Q: What does MACE-MPA-0 (machine-learned potential) give for Zn3SeTe2 (space group C222) (-0.75% biaxial strain in the (001) plane)?
A: The volume is 25 Å³/atom.

Q: What does SevenNet-0 (machine-learned potential) give for BeCdZn2TeSe3 (space group Pm)?
A: The volume is 25 Å³/atom.

Task: estimate the DFT-HSE06 result for Pt2Al3 (space group P-3m1) (+2.4% uniaxial strain along [0001]).
Answer: volume 16 Å³/atom

Task: estimate the r2SCAN+rVV10 result for Ta4Cr2C3 (space group P3m1).
Answer: volume 12 Å³/atom

Q: What does MACE-MPA-0 (machine-learned potential) give for TiFe2Al (space group P4/mmm)?
A: The volume is 12 Å³/atom.

Task: estimate the DFT-HSE06 result for PdGe2 (space group Cmce).
Answer: volume 17 Å³/atom

Q: What does r2SCAN+rVV10 give for h-BN (under uniaxial strain of +0.5% in the [1-100] direction)?
A: The volume is 9 Å³/atom.
As measured, unstrained BN (P63/mmc) has a volume of 9.04 Å³/atom (diffraction).

Q: What does rev-vdW-DF2 give for Zr2TiSe3Te3 (space group P3m1) (at 4.5 gigapascals)?
A: The volume is 24 Å³/atom.

Q: What does DFT-PBEsol give for Ba3RuO5 (space group Immm)?
A: The volume is 16 Å³/atom.

Q: What does MACE-MPA-0 (machine-learned potential) give for Zr4WN5 (space group R-3m)?
A: The volume is 12 Å³/atom.

Q: What does EAM (force field) give for FePt5 (space group Cmmm)?
A: The volume is 14 Å³/atom.

Q: What does DFT-PBEsol give for Fe5Co3NiPd (space group Cm) (under uniaxial strain of +1.5% in the [010] direction)?
A: The volume is 12 Å³/atom.

Q: What does SevenNet-l3i5 (machine-learned potential) give for MgSn3S4 (space group R-3m)?
A: The volume is 23 Å³/atom.

Task: estimate the DFT-HSE06 result for Cu2GaAlS4 (space group I-4).
Answer: volume 19 Å³/atom

Task: estimate the PBEsol+D3(BJ) result for Al5PAs3Sb (space group C222) (C2 ordering, 40% unlike pairs).
Answer: volume 23 Å³/atom

Q: What does BEEF-vdW give for TiNbNiSi3 (space group Amm2)?
A: The volume is 14 Å³/atom.